First-principles data

At the DFT-PBEsol level, a neutral palladium antisite on the copper site in Pd5CuAs (space group #123) (28-atom cell, from the pure elements) shows an energy of formation of 0.1 eV.
At the rigid-ion Morse (force field) level, pseudobrookite-type Sc2TiO5 shows a V/N of 13 A^3/atom.
According to DFT-PBEsol, ordered Ta1.75Nb0.25Au (space group #107) has a DOS near EF (about ±0.4 eV) of 0.705 states/eV per atom and an excess enthalpy over a mechanical mixture of P4/nmm Nb2Au and P4/nmm Ta2Au of -0.631 meV/atom.
According to r²SCAN+SOC, zirconium at the niobium position (site 3 of 3) in Nb3WV2C6 (space group #6) (1 in 6) has a substitution energy of -0.7 eV.
At the DFT (r2SCAN) level, Ti4V2PdAu (space group #6) shows a D_calc of 8.062 g/cc, a mean nearest-neighbour distance of 2.536 Å, an average nearest-neighbor distance around Au (CN = 12) of 2.785 Å and an average nearest-neighbor distance around Pd (CN = 12) of 2.774 Å.
According to HISS, a two-dimensional (2D) nanosheet of LaH2Cl (space group #166) (2 layers) has an electron affinity of 3.4 eV.
At the hybrid DFT (HSE06) level, the (010) face of LaCrS3 (space group #62) (7.5 Å film) shows a net magnetization of 0.6 μ_B/atom.
According to DSH, arsenic at the oxygen position (site 1 of 6) in Zn2BiVO6 (space group #2) (1 in 24) has a computed widest DOS gap near the Fermi level EF of 2.144 eV, a computed gap between the highest occupied and lowest unoccupied levels of 2.144 eV, a total spin moment per cell of 1 Bohr magnetons and a largest local magnetic moment (spin contribution) of 0.391 Bohr magnetons. Measurements on undoped Zn2BiVO6 (P-1) find a band gap of 2.4 eV (powder, diffuse reflectance).
At the SevenNet-0 (machine-learned potential) level, YNbN2 (space group #62) shows a bulk modulus B of 173 GPa.
At the BEEF-vdW level, the (110) face of VRuIrGa (space group #216) (4.2 Å film) shows a net magnetization of 0.0 μ_B/atom.
According to hybrid DFT (HSE06), the (110) face of ThSb (space group #221) (10.8 Å film) has an electron work function of 3.6 eV.
At the r²SCAN-L level, platinum at the iridium position (site 1 of 3) in La2Ir4RhGe3 (space group #21) (1 in 12) (remark: doubtful: it includes the strain energy of another functional's geometry) shows a substitution energy of -0.1 eV.
According to WC, SrScSb (space group P4/nmm) has a computed electronic band gap of 0.0 eV.
At the hybrid DFT (HSE06) level, the (010) face of BaAgSbSe3 (space group #11) (10.6 Å film) (remark: doubtful: it includes the strain energy of another functional's geometry) shows an E_surf of 0.4 J m⁻².
According to DFT (r2SCAN), the (101) surface of Ti3Mo2Zn (space group P4/mmm) (12.0 Å film) has an electron work function of 3.4 eV.
At the hybrid DFT (HSE06) level, In3AsS3 (space group #8) shows a formation enthalpy of -0.6 eV atom⁻¹.